Computed values

crystal, space group, system, theory, remark, result, experimental value
alpha-Sn, Fd-3m, -, WC, -, νH 0.286; Vickers hardness (empirical model) 3.170 GPa; polycrystalline longitudinal sound velocity 3.552 km/s; polycrystalline transverse sound velocity 1.944 km/s; Debye temperature from elastic constants 196.4 K, "Debye temperature 210 K (gray, calorimetric, low-temperature limit); Sn (I41/amd): Poisson's ratio 0.34 (298 K), Vickers hardness 5 kgf/mm² (typical value), transverse speed of sound 1.67 km/s (298 K); Sn (phase not stated): longitudinal speed of sound 3.32 km/s (bulk (plate) velocity)"
NbN, Fm-3m, -, LDA, -, νH 0.320; polycrystalline longitudinal sound velocity 7.963 km/s; polycrystalline transverse sound velocity 4.095 km/s; Debye temperature from elastic constants 626.7 K, "Poisson's ratio 0.26 (sound velocity), Debye temperature 363 K (calorimetric, heat capacity); NbN (hexagonal epsilon-NbN, P63/mmc): longitudinal speed of sound 8.77 km/s (ceramic, 300 K, ultrasonic interferometry), transverse speed of sound 4.91 km/s (ceramic, 300 K, ultrasonic interferometry)"
antifluorite dicalcium silicide, -, -, BLYP+D3(BJ), -, νH 0.245; polycrystalline longitudinal sound velocity 6.077 km/s; polycrystalline transverse sound velocity 3.533 km/s; Debye temperature from elastic constants 380.8 K, -
cubic SnBi, "Fm-3m, No. 225", -, PBEsol, -, νH 0.306; polycrystalline longitudinal sound velocity 3.111 km/s; polycrystalline transverse sound velocity 1.645 km/s; Debye temperature from elastic constants 175.2 K, -
rock-salt KBr, Fm-3m, -, PBEsol, -, νH 0.276; polycrystalline longitudinal sound velocity 3.064 km/s; polycrystalline transverse sound velocity 1.706 km/s; Debye temperature from elastic constants 172.7 K, "Poisson's ratio 0.3 (rocksalt), longitudinal speed of sound 3.08 km/s (298 K), transverse speed of sound 1.696 km/s (rock salt, single crystal, 300 K, Hill average of single-crystal constants, ultrasonic pulse), Debye temperature 179 K (298 K, from elastic constants, from room-temperature elastic constants)"
cubic aluminium antimonide, -, -, vdW-DF2, -, νH 0.225; Vickers hardness (empirical model) 4.036 GPa; polycrystalline longitudinal sound velocity 4.472 km/s; polycrystalline transverse sound velocity 2.664 km/s; Debye temperature from elastic constants 274.3 K, "Poisson's ratio 0.33 (zincblende), Knoop hardness 4 GPa, longitudinal speed of sound 4.85 km/s (298 K), transverse speed of sound 2.84 km/s, Debye temperature 292 K"
antiperovskite Sc3SnC, -, -, r²SCAN, -, νH 0.179; polycrystalline longitudinal sound velocity 6.860 km/s; polycrystalline transverse sound velocity 4.288 km/s; Debye temperature from elastic constants 530.8 K, -
cubic lanthanum gallium oxide, -, -, r²SCAN, -, νH 0.257; polycrystalline longitudinal sound velocity 7.074 km/s; polycrystalline transverse sound velocity 4.047 km/s; Debye temperature from elastic constants 589.6 K, -
Mg2Si, Fm-3m, -, optB88-vdW, -, νH 0.176; polycrystalline longitudinal sound velocity 7.898 km/s; polycrystalline transverse sound velocity 4.954 km/s; Debye temperature from elastic constants 582.0 K, "Poisson's ratio 0.18, Debye temperature 578 K (from elastic constants, from measured elastic constants)"
cubic perovskite lead hafnium oxide, -, -, LDA, -, νH 0.286; polycrystalline longitudinal sound velocity 5.463 km/s; polycrystalline transverse sound velocity 2.991 km/s; Debye temperature from elastic constants 415.9 K, -
rutile VO2, P42/mnm, -, r²SCAN, -, νH 0.285; polycrystalline longitudinal sound velocity 9.301 km/s; polycrystalline transverse sound velocity 5.099 km/s; Debye temperature from elastic constants 793.0 K, "VO2 (semiconducting (low-temperature), P21/c): Debye temperature 750 K (150 to 300 K, calorimetric, heat capacity)"
cubic gallium(III) antimonide, -, -, r²SCAN, -, νH 0.233; Vickers hardness (empirical model) 5.251 GPa; polycrystalline longitudinal sound velocity 4.254 km/s; polycrystalline transverse sound velocity 2.511 km/s; Debye temperature from elastic constants 270.1 K, "Poisson's ratio 0.248 (isotropic average of measured elastic constants), Knoop hardness 450 kgf/mm² (25 g load, orientation-dependent), longitudinal speed of sound 4.26 km/s (298 K), transverse speed of sound 2.52 km/s, Debye temperature 265 K"
cubic ordered Hf0.75Ti0.25N, "Pm-3m, No. 221", -, r²SCAN, -, νH 0.243; polycrystalline longitudinal sound velocity 6.654 km/s; polycrystalline transverse sound velocity 3.876 km/s; Debye temperature from elastic constants 574.1 K, -
cubic perovskite PbSnO3, Pm-3m, -, optB88-vdW, -, νH 0.251; polycrystalline longitudinal sound velocity 5.279 km/s; polycrystalline transverse sound velocity 3.046 km/s; Debye temperature from elastic constants 415.3 K, -
ferrite (elemental iron), -, -, r²SCAN, doubtful, νH 0.326; polycrystalline longitudinal sound velocity 5.858 km/s, "Poisson's ratio 0.29 (α, 298 K), longitudinal speed of sound 6 km/s (298 K, isotropic average from elastic moduli)"
cubic Hf3Ge, "Pm-3n, No. 223", cell parameters taken from Nb3Ge, PBE, -, νH 0.340; polycrystalline longitudinal sound velocity 4.531 km/s; polycrystalline transverse sound velocity 2.233 km/s; Debye temperature from elastic constants 289.1 K, -
cubic titanium orthosilicate, "F-43m, No. 216", cell parameters taken from SnSiO4, PBE+U, -, νH 0.325; polycrystalline longitudinal sound velocity 8.380 km/s; polycrystalline transverse sound velocity 4.268 km/s; Debye temperature from elastic constants 502.3 K, -
cubic barium aluminum tantalate, "Fm-3m, No. 225", initial symmetry R-3, MACE-MPA-0 (machine-learned potential), -, νH 0.256; polycrystalline longitudinal sound velocity 6.214 km/s; polycrystalline transverse sound velocity 3.560 km/s; Debye temperature from elastic constants 500.3 K, -
cubic perovskite rubidium cadmium trichloride, -, cell parameters taken from CsCdCl3, r2SCAN+rVV10, -, νH 0.301; polycrystalline longitudinal sound velocity 3.950 km/s; polycrystalline transverse sound velocity 2.106 km/s; Debye temperature from elastic constants 229.3 K, -
cubic metallic silver, "Fm-3m, No. 225", -, LDA, -, νH 0.374; polycrystalline longitudinal sound velocity 4.135 km/s; polycrystalline transverse sound velocity 1.856 km/s; Debye temperature from elastic constants 247.2 K, "Poisson's ratio 0.38 (fcc), longitudinal speed of sound 3.6 km/s (approximate), transverse speed of sound 1.61 km/s (isotropic), Debye temperature 215 K (fcc, 298 K)"
L12 lanthanum tristannide, -, -, r²SCAN, -, νH 0.287; polycrystalline longitudinal sound velocity 3.658 km/s; polycrystalline transverse sound velocity 1.998 km/s; Debye temperature from elastic constants 219.7 K, "Debye temperature 205 K (calorimetric, experimental value quoted from Bucher et al.)"
cubic aluminium nitride, "F-43m, No. 216", -, PBEsol, -, νH 0.253; Vickers hardness (empirical model) 17.97 GPa; polycrystalline longitudinal sound velocity 10.54 km/s; polycrystalline transverse sound velocity 6.059 km/s; Debye temperature from elastic constants 915.0 K, "AlN (P63mc): Poisson's ratio 0.25 (ceramic, 298 K), longitudinal speed of sound 11 km/s, transverse speed of sound 6.396 km/s (single crystal, average of measured single-crystal elastic constants); AlN (hexagonal, P63mc): Knoop hardness 1230 kgf/mm² (load 1 kgf); AlN (wurtzite, P63mc): Debye temperature 1150 K"
cubic mercury difluoride, "Fm-3m, No. 225", cell parameters taken from CdF2, LDA+U, -, νH 0.432; polycrystalline longitudinal sound velocity 4.521 km/s; polycrystalline transverse sound velocity 1.561 km/s; Debye temperature from elastic constants 227.5 K, -
zinc-blende gallium monoarsenide, -, -, r2SCAN+D4, -, νH 0.241; Vickers hardness (empirical model) 7.126 GPa; polycrystalline longitudinal sound velocity 5.086 km/s; polycrystalline transverse sound velocity 2.972 km/s; Debye temperature from elastic constants 347.7 K, "Poisson's ratio 0.24, microindentation hardness 721 kgf/mm², longitudinal speed of sound 5.15 km/s (acoustic velocity for backward Brillouin scattering), transverse speed of sound 3.35 km/s (single crystal, 300 K, piezoelectrically active shear mode), Debye temperature 344 K (0 K)"